GaAg (Pm-3m, no. 221) | r2SCAN | density ρ 8.499 g cm⁻³ | mean NN distance 2.825 Å | lattice parameter a 3.262 Å | mean bond length between the Ag site and its 8 nearest neighbours 2.825 Å [measured: a = 3.171 Å (diffraction)]
α-tin monoxide (P4/nmm, no. 129) | r2SCAN+rVV10 | computed band gap Eg 0.23 eV [measured: band gap 0.7 eV (indirect, optical absorption)]
zinc-blende InP (F-43m), +2% biaxial strain in the (001) plane | GW (G0W0@PBEsol) | computed Eg (direct) 0.931 eV [measured: unstrained InP (sphalerite, F-43m): band gap 1.35 eV (at Γ)]
rhodochrosite (MnCO3) (R-3c) | PBE+U | largest single-site spin moment (m_max) 4.664 μ_B [measured: ordered moment 5 μB (calcite, for Mn)]
zirconium nitride bromide (Pmmn, no. 59), (001) in-plane biaxial strain of +1.6%, no out-of-plane cell relaxation | PBE+D3(BJ) | computed Eg (direct) 1.672 eV
LaBaLiTeO6 (F-43m, no. 216) | r2SCAN | computed band gap Eg 3.93 eV
Ta3HfSi4 (Pm, no. 6) | LDA | cell volume per atom 15.1 Å^3/atom
cubic trivanadium silicide, at 8 GPa | r2SCAN | near-Fermi-level density of states (DOS, window half-width ≈ 0.2 eV) 1.419 states/eV per atom
ReSnS2Se2 (P3m1, no. 156) | PBE+D3(BJ) | density of states at the Fermi energy 0.486 states/eV per atom
WTi2VO8 (C222), +1.2% uniaxial strain along [010] | SCAN | computed band gap Eg 0.00 eV
ScBi2SbTe6, ultrathin sheet | HSE03 (remark: doubtful) | E_vac − E_VBM 5.23 eV
B6N5P (P-62m, no. 189) | rev-vdW-DF2 | lattice parameter a 4.569 Å | lattice parameter c 6.642 Å | density ρ 2.293 g cm⁻³ | mean NN distance 1.499 Å
ordered SnS0.5Se0.5 (R-3m, no. 166), (10-10) biaxial strain, ε = -1% | HSE06 (remark: doubtful: the step to a band edge, which was taken from another method's bands, may not hold here) | computed band gap Eg 0.00 eV
SnTiCa2O6 (P4/mmm, no. 123) | SCAN | formation energy -2.91 eV atom⁻¹
chromium ditelluride, ultrathin sheet, uniaxial strain of +1% in the sheet plane, transverse to the shortest primitive vector | PBEsol (remark: doubtful) | energy relative to the unstrained structure 0.336 meV per atom
LiBi (P4/mmm) | PBEsol | cell volume per atom 23.1 Å^3/atom
L12 FePd3 (Pm-3m) | PBE | total magnetic moment per atom 1.08 Bohr magnetons per atom [measured: saturation moment per atom 1 μB (Cu3Au type, approximate value)]
NbTaAsP (Imm2, no. 44), (010) biaxial strain, ε = -2.4% | SCAN | near-Fermi-level density of states (DOS, window half-width ≈ 0.2 eV) 0.147 states/eV per atom | energy relative to the unstrained structure 17.46 meV per atom | ⟨σ∥⟩ (tension positive) -7.254 GPa
ZrPbSi2O8 (Imm2), at 5 GPa | revPBE | computed Eg (direct) 1.367 eV
Ti2ZrHfO8 (Pm, no. 6) | PBEsol | cell volume per atom 10.6 Å^3/atom
8H-SiC (P63mc), +1.5% biaxial strain in the (10-10) plane | EDIP (force field) | cell volume per atom 10.6 Å^3/atom [measured: unstrained SiC (8-layer polytype, P63mc): volume 10.34 Å³/atom (diffraction)]
InGaO3 (C2/m) | PBEsol | density ρ 6.667 g cm⁻³ | mean NN distance 1.972 Å | lattice parameter a 11.23 Å | unit-cell edge length b 3.151 Å | lattice parameter c 6.758 Å | β angle of the conventional unit cell 104.3 deg
Cu2O (Pn-3m), +1.5% uniaxial strain along [111] | rigid-ion Morse (force field) | cell volume per atom 13.0 Å^3/atom [measured: unstrained Cu2O (Pn-3m): volume 12.97 Å³/atom (diffraction)]
chromium oxybromide, ultrathin sheet | r2SCAN | E_vac − E_VBM 5.89 eV